According to DFT (PBE), rock-salt MgS (Fm-3m) has a static permittivity of 16. As measured, it has a static permittivity of 11 (rock salt).
At the PET-OMat-S (machine-learned potential) level, W3MoO12 (I4mm) (remark: without LO-TO splitting) shows a top optical phonon of 996 cm⁻¹.
At the DFT (PBE) level, orthorhombic Cd2Sn2STe3 (Pmmm) shows a volume of 29 Å³ per atom.
At the DFT (PBEsol) level, thortveitite-type Cd2V2O7 (under biaxial strain of -2.4% in the (001) plane) (remark: doubtful) shows a mean electron mass of 1.57 electron masses.
According to MACE-MPA-0 (machine-learned potential), cubic ScCu (Pm-3m) (lattice fixed to that of ScAg) has a bulk modulus of 44 GPa.
According to r²SCAN+D3(BJ), rhombohedral AlBSb2 (R3m) has a volume of 23 Å³ per atom.
At the DFT (PBEsol) level, Ni2SnBi (P-6m2) (on the lattice of Cu2SnBi) shows a density of states within about 0.2 eV of the Fermi level of 0.620 states/eV per atom, a Drude plasma energy (mean over directions) of 5.743 eV, a Drude plasma energy (in the basal plane) of 6.366 eV, a Drude plasma energy (along c) of 4.232 eV, a resistivity times mean free path, ρλ (mean over directions) of 10.10 10⁻¹⁶ Ω m² and a resistivity times mean free path, ρλ (in the basal plane) of 8.289 10⁻¹⁶ Ω m².
At the EAM (force field) level, rhombohedral Ti3Mo3Co7 (R3m) shows a volume of 14 Å³ per atom.
According to DFT (PBEsol), orthorhombic PbMoO3Se (Amm2) has a volume of 18 Å³ per atom.
At the GFN1-xTB (tight binding) level, h-BN (P63/mmc) (+1.5% [1-100] uniaxial strain) shows a volume of 9 Å³ per atom. In the lab, unstrained BN (P63/mmc) shows a volume of 9.04 Å³/atom (diffraction).
According to MACE-MPA-0 (machine-learned potential), cubic ordered Na0.75Li0.25Cl (P-43m) has a volume of 28 Å³ per atom.
According to DFT (PBE), hexagonal LaSi2 (P6/mmm) has a density of states within about 0.2 eV of the Fermi level of 0.701 states/eV per atom and a mean Fermi velocity of 5.812 10⁵ m/s.
At the Stillinger-Weber (force field) level, wurtzite ZnS (P63mc) (-3.6% biaxial strain in the (11-20) plane) shows a volume of 19 Å³ per atom. When unstrained ZnS (P63mc) is measured, the volume is 19.81 Å³/atom (diffraction).
At the r2SCAN meta-GGA level, InB2PAs2 (P3m1) shows a volume of 17 Å³ per atom.
According to vdW-DF-cx, rhombohedral Mg2AsBr (R3m) (under 6 GPa) (remark: without LO-TO splitting) has a top optical phonon of 365 cm⁻¹.
According to DFT (PBE), orthorhombic LiC (Immm) (under biaxial strain of +2% in the (010) plane) has a mean electron mass of 0.65 electron masses.
At the PET-OMat-S (machine-learned potential) level, rhombohedral ordered PbGe0.5Si0.5 (R3m) shows a volume of 32 Å³ per atom.
At the PET-OMAD-S (machine-learned potential) level, rhombohedral VMo2TaC4 (R3m) (under biaxial strain of -4.5% in the (10-10) plane) shows a volume of 10 Å³ per atom.
According to rev-vdW-DF2, monoclinic H2MnO2 (C2/m) (-1% [100] uniaxial strain) has a net moment of 0.0 μB per atom.
At the LAK level, trigonal SrMg2Bi2 (P-3m1) shows a volume of 34 Å³ per atom.
At the DFT (PBE) level, cubic Nb3TiO8 (P-43m) (remark: doubtful: it includes the strain energy of another functional's geometry) shows an energy of formation of -2.5 eV per atom.
According to DFT (PBEsol), tetragonal ordered MgS0.5Se0.5 (P4/mmm) (-0.75% [110] uniaxial strain) has a volume of 19 Å³ per atom.
At the PET-OMAD-S+D3(BJ) (machine-learned potential) level, theta-Al2O3 (C2/m) (+3% biaxial strain in the (001) plane) (remark: without LO-TO splitting) shows a top optical phonon of 813 cm⁻¹. As measured, unstrained Al2O3 (corundum, R-3c) has a highest zone-centre phonon of 751 cm⁻¹ (ceramic, Raman backscattering).
According to HSE06@PBE, a sheet of WMoSe4 (+0.8% biaxial strain in its plane) has an ionization potential of 5.4 eV.
According to DFT (PBE), orthorhombic Hf2ZrTiN4 (Cmmm) has an energy of formation of -1.9 eV per atom.
At the BLYP level, tetragonal NiCuAl2 (P4mm) shows a volume of 14 Å³ per atom.
At the r2SCAN meta-GGA level, stannite-type Cu2FeSnSe4 (under biaxial strain of +1.5% in the (001) plane) shows a net moment of 0.0 μB per atom.
According to DFT (PBEsol), tetragonal ordered Sc0.6Ga0.4N (I4/mmm) has an energy of formation of -1.3 eV per atom.
According to MACE-MPA-0 (machine-learned potential), monoclinic GaAlO3 has a volume of 10 Å³ per atom.
At the r²SCAN+D3(BJ) level, Al3B5N8 (Amm2) (at 4 GPa) shows a mean electron mass of 0.57 electron masses.
At the PET-OMat-S (machine-learned potential) level, FeCuIr4Se8 (F-43m) (+1% uniaxial strain along [001]) (remark: not the ground state) shows an energy relative to the unstrained cell of 0.495 meV/atom and a uniaxial stress, positive in tension of 0.800 GPa.
According to PBEsol+U, Cu3N (Pm-3m) (-3.6% uniaxial strain along [001]) (remark: without LO-TO splitting) has a top optical phonon of 815 cm⁻¹. When Cu3N (cubic anti-ReO3, Pm-3m) is measured, the highest zone-centre phonon is 629.1 cm⁻¹ (film, FTIR reflectivity and transmissivity).